Q: What does PBEsol give for Ti<sub>3</sub>Ga<sub>2</sub> [P4/mbm]?
A: The DOS within ~0.2 eV of E<sub>F</sub> is 1.200 states/eV per atom.

Q: What does PET-OMAD-S (machine-learned potential) give for NaCuSe [P6<sub>3</sub>/mmc]?
A: The K<sub>0</sub> is 42 GPa.

Q: What does LDA give for gallium antimonide-I (-0.8% biaxial strain in the (001) plane) (remark: doubtful: differences from other cells or methods may come from unequal k-meshes, smearings or other settings; without LO-TO splitting)?
A: The highest optical phonon frequency at Γ is 234 cm-1.
In the lab, GaSb (F-43m) shows a highest zone-centre phonon of 226 cm⁻¹ (by Raman scattering, on a bulk sample).

Task: estimate the PET-OMAD-S (machine-learned potential) result for RuCu<sub>5</sub> [P4/mmm].
Answer: G<sub>H</sub> 54.02 GPa, E<sub>Hill</sub> 146.8 GPa, elastic stiffness constant C<sub>11</sub> 246.6 GPa, elastic stiffness constant C<sub>12</sub> 142.3 GPa, elastic stiffness constant C<sub>13</sub> 150.4 GPa and elastic stiffness constant C<sub>33</sub> 193.3 GPa

Task: estimate the PBEsol result for Ga7AlN4P4 [P3m1] (+3.38% shear strain between [0001] and [11-20]).
Answer: theoretical band gap 0.00 eV

Task: estimate the PET-MAD-S 1.6 (machine-learned potential) result for MgZr<sub>2</sub>Pt<sub>9</sub> [P4/mmm] (-1% biaxial strain in the (110) plane).
Answer: energy difference ΔE with respect to the unstrained lattice 2.944 meV per atom and average in-plane stress (σ<sub>xx</sub> + σ<sub>yy</sub>)/2 (tensile > 0) -2.996 GPa

Q: What does HSE06 give for Cd<sub>2</sub>Y<sub>4</sub>Au<sub>4</sub>ZnAgIn<sub>6</sub> [Imm2]?
A: The theoretical band gap is 0.00 eV.

Task: estimate the PBEsol+DMFT result for TiAl<sub>7</sub> [Fm-3m] (-1% biaxial strain in the (001) plane).
Answer: largest persistent d-electron local moment in the paramagnet 0.271 Bohr magnetons, highest instantaneous on-site magnetic moment of the d electrons 1.703 Bohr magnetons and quasiparticle mass enhancement 1/Z 1.101

Q: What does HSE06 give for MoO3 [Cmcm] (+0.8% biaxial strain in the (100) plane)?
A: The theoretical direct band gap is 1.921 eV.
In the lab, MoO3 (orthorhombic alpha-MoO3, Pnma) shows a smallest direct gap of 3.2 eV (nanostructure, diffuse reflectance spectroscopy).

Task: estimate the HSE06 result for CsRb<sub>2</sub>Ag<sub>3</sub>As<sub>2</sub> [R-3m] (-4.5% biaxial strain in the (0001) plane, other dimensions held).
Answer: theoretical direct band gap 1.751 eV, directional harmonic mean hole mass ⟨1/m<sub>h</sub>*⟩⁻¹ 0.591 m_0, energy difference ΔE with respect to the unstrained lattice 21.07 meV per atom and average in-plane stress (σ<sub>xx</sub> + σ<sub>yy</sub>)/2 (tensile > 0) -2.637 GPa

Q: What does TASK give for Rb2InBiI6 [#146]?
A: The theoretical band gap is 1.93 eV.

Task: estimate the r2SCAN result for CsRbCaFeH6 [P3m1].
Answer: formation enthalpy -0.28 eV atom⁻¹

Q: What does PET-OMat-S (machine-learned potential) give for Hf2RhCu3Al2 [P3m1]?
A: The cell volume per atom is 15.6 Å³/atom.

Q: What does PBEsol give for A15 trivanadium silicide?
A: The formation enthalpy is -0.51 eV atom⁻¹.
Measurements on it find a formation enthalpy of -150.62 kJ/mol (298 K).

Task: estimate the LDA result for AlB2-type chromium diboride (+1% uniaxial strain along [0001], other dimensions held).
Answer: theoretical band gap 0.00 eV
Measurements on unstrained CrB2 (P6/mmm) find a band gap of 0 eV (a metal, no gap).

Task: estimate the HSE06 result for CaPdGe [P2<sub>1</sub>/c].
Answer: theoretical band gap 0.00 eV